PBEsol run on FeAsF₆ (R3̄) (remark: not the ground state; doubtful: two programs disagree under PBEsol) finished: volume = 14.0 A^3/atom
PBEsol run on Pb₂BO₃Br (P321) finished: volume = 20.3 A^3/atom
HSE06 run on Al₂In₂N₃Sb (Pm), (100) biaxial strain, ε = +3% finished: volume = 17.2 A^3/atom
PBEsol run on CrPdFe3Ni (R3m) (remark: doubtful: the cells may be in different spin or electronic states, so their differences needn't come from the stated change) finished: volume = 11.9 A^3/atom
HSE06 run on Nb2AsP (Pc) finished: volume = 16.4 A^3/atom
LAK run on SnNiZr (P6₃mc) finished: volume = 19.3 A^3/atom; vs measured: SnNiZr (F-43m): volume = 19.04 Å³/atom (diffraction)
r²SCAN run on NbTi₃Si₂ (Cmmm) finished: volume = 15.5 A^3/atom
r²SCAN run on Ag₂Au₂La (I4/mmm) finished: volume = 22.1 A^3/atom